Relaxed structures from a DFT study of Ti on Si's site in Si3N4 (P31c)

They can include metastable forms and reference structures, such as a clean host or a free molecule. Learned potentials proposed many of the starting structures, and made any amorphous part.

A periodic cell (N48Si35Ti, charge -4), relaxed in DD-RSH-CAM with forces of up to 0.21 eV/Å left:
84
Lattice="3.8763 -6.7139 5.6197 -7.7525 0 5.6197 -3.8763 -6.7139 -5.6197" pbc="T T T"
Si -5.442 -6.934 -3.981
N -3.707 -6.759 -3.995
N -2.645 -8.881 -2.589
N -2.596 -4.589 -2.582
N -6.417 -6.841 -2.486
N -1.698 -11.248 -1.361
N -5.004 -9.326 -1.266
N -8.799 -6.422 -1.263
N -1.028 -6.363 -1.259
N -5.588 -4.359 -1.301
N -1.147 -2.611 -1.26
Si -3.527 -8.374 -1.164
N -3.895 -6.661 -1.203
Si -5.529 -6.086 -1.206
Si -2.572 -5.551 -1.162
Si -6.136 -9.576 0.013
Si -7.941 -7.256 -0.003
Si -0.235 -7.246 0.022
Si -5.262 -3.272 -0.033
Si -2.301 -2.793 0.056
N -2.671 -8.681 0.216
N -6.313 -6.707 0.226
N -2.676 -4.521 0.223
Ti -1.23 -10.155 0.36
N -1.058 -6.968 1.544
N -5.05 -4.065 1.526
N -5.567 -8.999 1.562
N -8.703 -7.06 1.552
Si -3.56 -4.974 1.64
N -1.665 -2.233 1.551
N -1.468 -11.854 1.664
Si 0.232 -11.643 1.674
Si -10.25 -7.875 1.652
Si -2.577 -7.855 1.661
Si -5.49 -7.253 1.651
N -3.886 -6.649 1.679
N -3.856 -11.169 2.537
N -7.751 -4.459 2.521
N -0.008 -4.463 2.494
Si -2.161 -10.474 2.598
Si -4.078 -12.85 2.842
Si -7.978 -6.147 2.831
Si -0.233 -6.147 2.804
Si -6.182 -3.809 2.801
Si -9.112 -3.421 2.827
Si -1.335 -3.374 2.786
Si -5.169 -10.136 2.85
Si 1.582 -3.857 2.852
N -6.472 -11.316 3.012
N 1.375 -6.765 2.981
N -6.322 -6.64 3.038
N -2.622 -4.559 3.028
N -6.55 -2.129 3.022
N -2.815 -8.767 3.075
N -1.037 -6.389 4.349
N -5.546 -4.364 4.327
Si -6.456 -12.308 4.444
N -5.06 -9.328 4.393
Si 2.225 -6.189 4.384
Si -2.562 -5.561 4.444
Si -3.616 -8.385 4.481
N -3.895 -6.658 4.51
Si -5.512 -6.094 4.469
Si -7.425 -1.704 4.469
N -0.038 -8.961 5.328
N -7.674 -8.833 5.278
N -3.836 -2.229 5.321
Si -0.231 -7.282 5.617
Si -5.179 -3.264 5.617
Si -6.241 -9.599 5.66
N 1.425 -6.898 5.718
N -6.58 -11.294 5.795
N -2.638 -8.791 5.849
N -2.667 -4.547 5.835
N -6.443 -2.122 5.815
N -6.335 -6.641 5.859
N -5.505 -9.018 7.148
N -5.024 -4.081 7.141
Si -5.514 -7.287 7.236
N -1.031 -6.991 7.156
Si -2.557 -7.811 7.266
N -3.878 -6.692 7.273
Si -3.553 -4.99 7.27
N -3.876 -6.742 10.043
